Calculated properties

Ni<sub>2</sub>CuZn (Cm, no. 8) | r2SCAN | volume per atom: 11.2 Å³ per atom
Ba<sub>2</sub>SmInTe<sub>5</sub> (Cmc2<sub>1</sub>, no. 36) | r²SCAN+rVV10 | volume per atom: 36.6 Å³ per atom [expt.: volume 35.76 Å³/atom (153 K, diffraction)]